DFT results

TaWRu3Co3 in #99, under biaxial strain of -0.75% in the (001) plane by revTPSS → volume 12.7 Å³ per atom
Bi2OSe2, two-dimensional (2D) nanosheet by DFT-PBEsol → theoretical minimum direct band gap 1.145 eV
wurtzite HgS in P63mc by mBJ → harmonic mean of the directional hole effective masses 0.259 m_e
La5Pb3Cl in #193 by DFT-HSE06 → theoretical band gap 0.00 eV
SnSiO4 in #7, under biaxial strain of -2% in the (001) plane by TPSS → E_strained − E_unstrained 3.512 meV per atom, average in-plane stress (tensile positive) -1.519 GPa
SrCaSn2O6 in #123 by MACE-MPA-0 (machine-learned potential) → lowest zone-center optical phonon frequency (negative if imaginary) -198.1 1/cm
CaAl2ZrO6 in #123 by SCAN → conduction-band effective mass 0.63 m_e
MgGeN2 in #160 by HSE03 → theoretical minimum direct band gap 1.413 eV [lab value: MgGeN2 (Pna21): band gap 4.28 eV (film, optical transmittance)]
CeLaH4 in #166 by DFT-PBEsol → DOS within ~0.2 eV of EF 1.308 states/eV per atom, spin polarisation near the Fermi level 70.20 %, largest atomic spin magnetic moment 0.723 Bohr magnetons
CrNi4 in #87 by PBE+D2 (remark: doubtful: it includes the strain energy of another functional's geometry) → formation energy per atom -0.02 eV per atom
SbGaAs2 in #115 by PBE+D3(BJ) → volume 27.6 Å³ per atom
Al2InGaO6 in R3 by HSE06@PBE → theoretical band gap 4.90 eV
Mg2TiGeO6 in #146, under biaxial strain of -3% in the (0001) plane by rigid-ion Morse (force field) → E_strained − E_unstrained 26.44 meV per atom, average in-plane stress (tensile positive) -14.35 GPa
HfZr3O8 in #115, +2.4% uniaxial strain parallel to [110] by DFT-PBE → theoretical minimum direct band gap 4.008 eV
HfSn2N4 in #6 by DFT-r2SCAN → conduction-band effective mass 0.24 m_e
Fe2GeS4 in #227, under biaxial strain of -1.6% in the (001) plane by DFT-PBEsol → theoretical density 4.741 g/cm^3, mean nearest-neighbour distance 2.250 Å, shortest S nearest-neighbour distance 2.230 Å, maximum distance from S to its first-shell neighbors 2.366 Å, out-of-plane strain normal to (001) 1.559 %
Cu2GaScO4 in #164 by MACE-MPA-0 (machine-learned potential) → bulk elastic modulus 131 GPa
MgSn3O4 in #38 by DFT-r2SCAN (remark: doubtful: the cells may differ in a second way, such as a distortion that only some of them made, so their differences needn't come from the stated change) → formation energy per atom -1.65 eV per atom
Bi2S3, two-dimensional (2D) nanosheet, under an in-plane biaxial strain of -2% by DFT-r2SCAN → ionization energy 6.57 eV
Ba2PdH6 in #64 by PET-MAD-S 1.6 (machine-learned potential) → Voigt–Reuss–Hill shear modulus 23.19 GPa, Young's modulus E in the Hill approximation 56.23 GPa, Poisson's ratio (Voigt–Reuss–Hill average) 0.212, polycrystalline longitudinal sound velocity 3.544 km/s, S-wave velocity of the polycrystalline material 2.142 km/s, elastic Debye temperature θD 291.6 K
GeTa2C2Sn in #156, under biaxial strain of +0.5% in the (0001) plane by MACE-MPA-0 (machine-learned potential) → E_strained − E_unstrained 0.449 meV per atom, average in-plane stress (tensile positive) 0.862 GPa
LuCr5Al7 in #44 by DFT-PBE → volume 14.9 Å³ per atom
AlInN2 in #129 by PET-OMAD-S (machine-learned potential) → Voigt–Reuss–Hill shear modulus 125.5 GPa, Young's modulus E in the Hill approximation 309.4 GPa, c11 425.6 GPa, c12 43.60 GPa, c13 122.2 GPa, c33 313.5 GPa
HfSnO4 in #115 by DFT-HSE06 → theoretical band gap 3.37 eV
Zn2SSe in P3m1 by DFT-PBE → formation energy per atom -0.74 eV per atom
Mn in #225 by DFT (LDA) → volume 10.1 Å³ per atom [lab value: Mn (I-43m): volume 12.21 Å³/atom (298 K, diffraction)]
InGa5As6 in #156, -3% uniaxial strain parallel to [0001] by DFT-PBEsol (remark: without LO-TO splitting) → highest-frequency Γ mode without LO–TO splitting 276 1/cm
SiO2 in #182, under biaxial strain of +1.5% in the (11-20) plane, other dimensions fixed by non-SCC DFTB (tight binding) → E_strained − E_unstrained 3.932 meV per atom, average in-plane stress (tensile positive) 2.816 GPa
Ge3SiO8 in #71, -2.4% uniaxial strain parallel to [100] by rigid-ion Morse (force field) → E_strained − E_unstrained 8.136 meV per atom, axial stress under uniaxial loading (tensile positive) -12.13 GPa
Ga5AlN6 in #8 by PET-OMat-S (machine-learned potential) → formation energy per atom -0.67 eV per atom
Sn3S2Se4 in #12, under biaxial strain of +1% in the (100) plane by PBE+D3(BJ) → E_strained − E_unstrained 0.951 meV per atom, average in-plane stress (tensile positive) 0.691 GPa
Nb3Mo3PtAl in Pmm2, -2% uniaxial strain along [100] by DFT-PBEsol → unit-cell parameter a 4.929 Å, b lattice parameter 5.071 Å, lattice parameter c 5.042 Å, theoretical density 10.39 g/cm^3, mean nearest-neighbour distance 2.563 Å, shortest Mo nearest-neighbour distance 2.447 Å